Simulation summary

GaIn$_{3}$P$_{2}$Sb$_{2}$ (R3m) by SevenNet-l3i5 (machine-learned potential) (remark: without LO-TO splitting) => highest Γ-point phonon frequency 312 cm-1
Cr$_{2}$GdKO$_{6}$ (P4/mmm), (001)-plane biaxial strain: -4.5% by GGA-PBE => density of states N(E) averaged over approximately E$_{F}$ ± 0.2 eV 0.632 states/eV per atom, spin polarization around the Fermi energy 98.47 %, largest on-site spin moment 6.791 μ_B, strain energy 40.32 meV/atom, average in-plane stress (tensile positive) -12.73 GPa
S$_{3}$Se$_{5}$W$_{4}$ (P3m1), P3m1-type order, 25% pairs of dissimilar atoms by HSEsol => calculated band gap 1.12 eV
CoFeNi (P3m1), uniaxial strain ∥ [0001]: -3% by MEAM (force field) => mean atomic volume 11.2 Å³ per atom
TiMoSi2 (Pmn21) by GGA-PBEsol => mean atomic volume 14.2 Å³ per atom
BST50 (BaSrTi$_{2}$O$_{6}$) (Cm), (001)-plane biaxial strain: -2% by MACE-MPA-0+D3(BJ) (machine-learned potential) (remark: without LO-TO splitting) => highest Γ-point phonon frequency 781 cm-1
SZO (SrZrO$_{3}$) (Pnma) by r²SCAN => maximum first-shell Sr–neighbour separation r$_{max}$ 2.907 Å
Cd$_{2}$Mg$_{2}$Se$_{3}$Te (Pmm2) by GGA-PBEsol => reciprocal of the direction-averaged inverse hole effective mass 0.609 m_e
Mo$_{2}$NbS$_{8}$Ta (P-6m2), external pressure of 1 GPa by r2SCAN+D3(BJ) => calculated band gap 0.00 eV
titanium dioxide (TiO$_{2}$) (P6$_{4}$22) by GFN1-xTB (tight binding) => mean atomic volume 17.0 Å³ per atom [expt.: TiO2 (P42/mnm): volume 10.38 Å³/atom (diffraction)]
N$_{3}$Ti$_{2}$Zr (Immm) by r²SCAN => density of states N(E) averaged over approximately E$_{F}$ ± 0.2 eV 0.411 states/eV per atom
Co$_{2}$La$_{2}$Sn (Cmce) by GGA-PBE => unit-cell edge length a 5.906 Å, b-axis length 10.43 Å, lattice parameter c 7.187 Å
AlAsInP (R3m), shear strain of +6.75% between the [1-100] and [0001] directions by GW (G₀W₀@PBE) => calculated band gap 1.23 eV
ceria (CeO2) (Fm-3m) by GGA-PBEsol => calculated lowest direct bandgap 2.052 eV [expt.: smallest direct gap 3.27 eV (cubic fluorite, powder, UV-vis absorption)]
MoN$_{2}$Ti (R-3m) by GGA-PBEsol => formation energy per atom -1.12 eV/atom
Ge$_{4}$Si$_{3}$Sn$_{3}$ (Cm) by GFN1-xTB (tight binding) => Debye temperature Θ$_{D}$ from the average sound velocity 275.1 K